Calculated properties

Calculations on Mg4Rh4PbSi3 [I4mm] with DFT-PBEsol yield a cell volume per atom of 17.1 Å^3/atom. With CHGNet 0.3.0 (machine-learned potential), we obtain for PbSnO₃ (lead metastannate) [No. 12] a cell volume per atom of 15.5 Å^3/atom. Measurements on PbSnO3 (Fd-3m) find a volume of 15.39 Å³/atom (diffraction). Calculations on GaAlSb2 [P-4m2] with DFT (LDA) yield a cell volume per atom of 28.0 Å^3/atom. Calculations on HfC₂ [No. 191] with DFT-PBEsol yield a cell volume per atom of 9.4 Å^3/atom. With hybrid DFT (HSE06), we obtain for CsRbLi₂S₂ [No. 99] a cell volume per atom of 25.1 Å^3/atom. Calculations on SrBe₂P₂ [No. 164] with DFT (r2SCAN) yield a cell volume per atom of 17.4 Å^3/atom. Calculations on PbCdSTe [No. 8] with DFT (LDA) yield a cell volume per atom of 25.6 Å^3/atom. Calculations on ZnHfN₂ [No. 122] ((001) biaxial strain, ε = +2.4%) with DFT (r2SCAN) yield a cell volume per atom of 13.7 Å^3/atom. With PET-OMat-S (machine-learned potential), we obtain for MoCoRh₅Al [No. 47] a cell volume per atom of 13.7 Å^3/atom. With TM, we obtain for ScSnTe [No. 129] ((001) biaxial strain, ε = +0.5%) a cell volume per atom of 24.6 Å^3/atom. Calculations on MgCd4Hg3S8 [P3m1] with DFT-PBEsol yield a cell volume per atom of 24.7 Å^3/atom. With DFT (LDA), we obtain for ordered W₁.₅Mo₁.₅Ru [No. 115] a cell volume per atom of 14.8 Å^3/atom. Calculations on SnGe2SeTe2 [Cm] with HISS yield a cell volume per atom of 28.0 Å^3/atom. With DFT-PBEsol, we obtain for YGaAl₃N₅ [No. 44] ((100) biaxial strain, ε = +1.5%) a cell volume per atom of 12.2 Å^3/atom. With rMS-RPBEl, we obtain for fcc palladium ((111) biaxial strain, ε = -0.75%) a cell volume per atom of 14.7 Å^3/atom. Experimentally, unstrained Pd (Fm-3m) has a volume of 14.71 Å³/atom (diffraction). With AM05, we obtain for chalcopyrite copper gallium disulfide [No. 122] a cell volume per atom of 18.4 Å^3/atom. When CuGaS2 (I-42d) is measured, the volume is 18.75 Å³/atom (diffraction).